We ran PET-MAD-S 1.6 (machine-learned potential) on MgCaSe2 (R3m, rhombohedral) (remark: without LO-TO splitting) and found that its highest zone-center phonon is 313 cm⁻¹.
We ran PET-MAD-S 1.6 (machine-learned potential) on Ag3ZnMg2Sr2Si4 (Cm, monoclinic) and found that its formation energy is -0.25 eV per atom.
When InCu2Lu (Fm-3m, cubic) (lattice parameters set to LuAu2In values) is calculated with r2SCAN+SOC, the density of states within about 0.2 eV of the Fermi level is 0.372 states/eV per atom and the mean Fermi velocity is 7.391 10⁵ m/s.
In experiments on AlFe (Pm-3m), the ordered moment is 0 μB (for Fe). We ran DFT-PBEsol on CsCl-type AlFe and found that its density of states within about 0.2 eV of the Fermi level is 1.111 states/eV per atom, its mean Fermi velocity is 3.108 10⁵ m/s, its spin polarisation near the Fermi level is -74.70 % and its largest spin moment on one atom is 0.727 μB.